First-principles data

GaMgSc (space group #194) | r2SCAN | real part ε_1 of the complex permittivity for 633 nm light -2.4 | imaginary dielectric function ε_2(633 nm) 17
Au₂K₃ (space group #71) | r2SCAN | mean ε2 over 800–2500 nm (interband only, no Drude term) 6.2
RbCs₅I₆ (space group #12) | r2SCAN+rVV10 | distance to the convex hull 36 meV atom⁻¹ | cohesion energy 2.87 eV per atom | density 3.79 g/cc | formation energy with SOC -1.738 eV per atom
potassium manganese phosphate (KMnPO₄) (space group #2) | r2SCAN+U | G 17.3 GPa | modulus of elasticity in tension 44.3 GPa | Poisson's coefficient ν 0.28 | density 2.99 g/cc | bulk modulus (K) 30.7 GPa | universal anisotropy index A^U 0.86 [experiment: KMnPO4 (phase not stated): density = 3.2 g/cm³ (single crystal, 293 K)]
W3MoTe6Se2 (space group P3m1) | r2SCAN+rVV10 | E_form -0.25 eV per atom
Sn₃CoMn₂ (space group #65) | r2SCAN | m(Mn) 3.46 μ_B | m(Co) 1.65 μ_B
Ta₆BaCs₂O₃Br₁₅ (space group #163) | r2SCAN+rVV10 | magnitude of the Ba quadrupole coupling constant 38.7 MHz | position of the highest-frequency peak in the barium NQR spectrum 19.4 MHz | Ta-site V_zz 28.2 ×10²¹ V/m² | electric field gradient asymmetry η at the tantalum nucleus 0.71 | magnitude of the Ta quadrupole coupling constant 2164 MHz | position of the highest-frequency peak in the tantalum NQR spectrum 439 MHz
In₂Ag₅F₁₂ (space group #12) | r2SCAN | m_h* (∥ b) 0.68 m_0 | hole effective mass at 10 degrees from the direction perpendicular to the bc plane 34 m_0
Ga₂Ni₇Ca₃ (space group #166) | r2SCAN | closest Ni–Ga contact distance 2.40 Å | d_NN(Ni–Ni) 2.48 Å | closest Ca–Ni contact distance 2.94 Å | closest Ca–Ga contact distance 2.98 Å
NaGaThCl6 (space group P42nm) | r2SCAN+rVV10 | E_form -2.04 eV per atom
Zn₁₃Rh (space group #12) | r2SCAN | G 45.7 GPa | modulus of elasticity in tension 120 GPa | Poisson's coefficient ν 0.31 | density 7.93 g/cc | bulk modulus (K) 105 GPa | universal anisotropy index A^U 0.55
InAu₅Sb₂ (space group #11) | r2SCAN | magnitude of the Sb quadrupole coupling constant 139 MHz | position of the highest-frequency peak in the antimony NQR spectrum 41.5 MHz
Ba3Sr5Cu6Co2O24 (space group Cm) | r2SCAN | Ba 5p electron count per atom (filled states) 5.9 | band center ε_5p − E_F of occupied Ba states -9.91 eV | Cu 3d electron count per atom (filled states) 8.9 | band center ε_3d − E_F of occupied Cu states -3.32 eV | Co 3d electron count per atom (filled states) 6.8 | band center ε_3d − E_F of occupied Co states -4.49 eV
Pt₂Rh₃Ni₃ (space group #47) | r2SCAN | mean atoms-in-molecules (AIM) charge on Ni 0.34 e | mean atoms-in-molecules (AIM) charge on Rh 0.00 e | mean atoms-in-molecules (AIM) charge on Pt -0.50 e
SnZnLaCa (space group #216) | r2SCAN | optical absorption per unit volume of a small spherical particle in water between 400 and 700 nm 14 μm²/μm³ | optical absorption per unit volume of a small spherical particle in water between 700 and 1350 nm 7.5 μm²/μm³
ZnIr₃Y₂Si₄ (space group #115) | r2SCAN | real part ε_1 of the complex permittivity for 633 nm light -6.4 | imaginary dielectric function ε_2(633 nm) 14
OsNd₂NaO₆ (space group #14) | r2SCAN shifted to the HSE06 gap (remark: 4f levels left out) | direct-transition absorption onset at α = 1 × 10⁴ cm⁻¹ 2.79 eV | calculated absorption onset relative to the band gap 0.12 eV | direct-transition absorption onset at α = 10 × 10⁴ cm⁻¹ 3.07 eV | direct absorption coefficient at 589 nm 0.00 per μm | theoretical maximum power conversion efficiency of a 0.5 μm thick solar cell from direct absorption 5.8 %
PtCaSr (space group #62) | r2SCAN | real part ε_1 of the complex permittivity for 633 nm light -8.8 | imaginary dielectric function ε_2(633 nm) 12
CuSr₂F₆ (space group #32) | r2SCAN+U | atomic volume 15.0 Å³ per atom [experiment: CuSr2F6 (Cmce): volume = 14.88 Å³/atom (diffraction)]
CdNa₂F₄ (space group #55) | r2SCAN | Na-site V_zz 0.55 ×10²¹ V/m² | electric field gradient asymmetry η at the sodium nucleus 0.77 | magnitude of the Na quadrupole coupling constant 1.39 MHz | position of the highest-frequency peak in the sodium NQR spectrum 0.762 MHz | Cd-site V_zz 5.23 ×10²¹ V/m² | electric field gradient asymmetry η at the cadmium nucleus 0.69
Mo₅V₆Si (space group #71) | r2SCAN | partial DOS of V 3d states at E_F per eV and V atom 0.66 | partial DOS of Mo 4d states at E_F per eV and Mo atom 0.34 | partial DOS of Si 3p states at E_F per eV and Si atom 0.20
Pd₁₂Ca₂P₇ (space group #147) | r2SCAN | elastic constant C15 2.8 GPa
NiFe₂ (space group #164) | r2SCAN | imaginary part of the interband dielectric function at 0.5 eV 26 | imaginary part of the interband dielectric function at 0.75 eV 25 | imaginary part of the interband dielectric function at 1 eV 17 | imaginary part of the interband dielectric function at 1.25 eV 16 | imaginary part of the interband dielectric function at 1.5 eV 17 | imaginary part of the interband dielectric function at 2 eV 21
ZrHfY₂As₄ (space group #10) | r2SCAN | magnitude of the Zr quadrupole coupling constant 6.85 MHz | position of the highest-frequency peak in the zirconium NQR spectrum 2.05 MHz
ordered Sr₂Sb₀.₅As₀.₅ (space group #123) | r2SCAN+rVV10 | E_form -1.03 eV per atom
GaSc₂Y (space group #63) | r2SCAN | (ρλ)_max (worst transport axis) 65.6 ×10⁻¹⁶ Ω m² | charge-current spin polarization P_j 35 %
YAgW2O8 (space group P2/c) | r2SCAN | elastic constant C46 15.9 GPa
Nb₂TiAs (space group #82) | r2SCAN | elastic constant C16 2.8 GPa
VNpCsCl₆ (space group #149) | r2SCAN+U+rVV10 shifted to the HSE06 gap | long-wavelength limit of the optical refractive index n_∞ 1.64 | clamped-ion dielectric permittivity ε(∞) 2.70 | RI at 589 nm 1.67 | optical birefringence (λ → ∞) 0.039 | Δn at 589 nm 0.046 | ν_d 40
Pd₄BaAs₆ (space group #15) | r2SCAN | average QTAIM atomic volume of Ba 24.4 Å^3 | average QTAIM atomic volume of Pd 19.3 Å^3 | average QTAIM atomic volume of As 20.0 Å^3
ZrI₂Cl (space group #38) | r2SCAN+rVV10 | electron effective mass m* 1.50 m_0
Pb₂Cu₇As₆O₂₄ (space group #2) | HSE06 | largest magnitude of the magnetisation integrated over one Cu-centred atomic sphere 0.78 μ_B